Computed values

1. wurtz-kesterite Li2ZnSnSe4, r²SCAN-relaxed geometry: LC-ωPBE calculated band gap E_g 7.18 eV [measured: band gap = 2.0 eV (powder, diffuse reflectance)]
2. Cr3Ir in Pm-3n: RPBE unit cell dimension a 4.713 angstrom [measured: a = 4.678 Å (A15)]